{"formula": "Co2NiAg", "sg": "P3m1", "xc": "DFT-PBEsol", "formation energy [eV/atom]": 0.27}
{"formula": "aluminum orthotantalate(100) slab", "sg": "C2/m", "case": "d_slab = 11.6 Å", "xc": "DFT-PBEsol", "ionization energy [eV]": 7.71}
{"formula": "NiCu", "case": "(101) film, about 8 Å thick ({111} on the underlying cubic axes)", "xc": "DFT-PBE", "remark": "doubtful", "DOS near E_F (about ±0.2 eV) [states/eV per atom]": 1.217}
{"formula": "HfTaSe4", "sg": "P2/m", "case": "sheet, 2 layers", "xc": "DFT-PBEsol", "work function φ [eV]": 4.92}
{"formula": "wolfram(111) slab", "sg": "Im-3m", "case": "d_slab = 3.6 Å", "xc": "PET-MAD-S 1.6 (machine-learned potential)", "γ_surf [J/m^2]": 3.81, "observed": "W (Im-3m): mean surface energy = 3 J/m²"}
{"formula": "B20 rhodium monogermanide(001) slab", "sg": "P213", "case": "d_slab = 7.3 Å", "xc": "DFT-PBEsol", "theoretical E_g [eV]": 0.00, "observed": "bulk RhGe (P213): band gap = 0 eV (a metal, no gap)"}
{"formula": "Cd5MgS3Te3", "sg": "Pm", "xc": "DFT-PBE", "formation energy [eV/atom]": -0.63}
{"formula": "Ga3As2Sb(100) slab", "sg": "I-4m2", "case": "d_slab = 6.3 Å", "xc": "MS2", "remark": "doubtful: the step to a band edge, which was taken from another method's bands, may not hold here", "electron affinity χ [eV]": 4.70}
{"formula": "cadmium dichloride", "sg": "R-3m", "case": "free-standing 2D crystal, 5 layers thick", "xc": "PBEsol+D3", "ionization energy [eV]": 8.04}
{"formula": "NbRuBa2O6", "sg": "P4/mmm", "xc": "DFT-PBEsol", "lattice parameter a [Å]": 4.043, "c [Å]": 7.992, "density [g/cm³]": 7.177, "mean distance to the closest neighbouring atom [Å]": 2.148, "mean Nb–neighbor distance (6 nearest neighbors) [Å]": 2.000}
{"formula": "AlGaP2", "sg": "P3m1", "xc": "PET-OMat-S (machine-learned potential)", "atomic volume [A^3/atom]": 20.9}
{"formula": "Zn2MgS3", "sg": "Cm", "case": "neutral V_{Zn} defect (site 2 of 4), 36 atoms/cell", "xc": "DFT-PBE", "remark": "doubtful: the moment doesn't fit the electron count, so bands are partly filled on this k-mesh", "total spin moment m_s of the cell [Bohr magnetons]": 1.806, "max. atomic spin moment m_s [Bohr magnetons]": 0.258}
{"formula": "CdSn3O4", "case": "Ag substituting for Sn (site 2 of 2) in a sheet, 8.33% Ag", "xc": "DFT-PBE", "remark": "doubtful", "work function φ [eV]": 4.98}
{"formula": "FeMnNi2(110) slab", "sg": "P4/mmm", "case": "d_slab = 5.6 Å", "xc": "DFT (LDA)", "net magnetization [μ_B/atom]": 1.97}
{"formula": "CaCN2", "sg": "R-3m", "case": "(11-20) surface, 3.7 Å film", "xc": "HSE06@PBE", "ionization energy [eV]": 6.23}
{"formula": "BiInO3", "sg": "R32", "case": "neutral In-on-Bi antisite, 30-atom cell, from the pure elements", "xc": "PET-OMat-S (machine-learned potential)", "E_f [eV]": -0.99}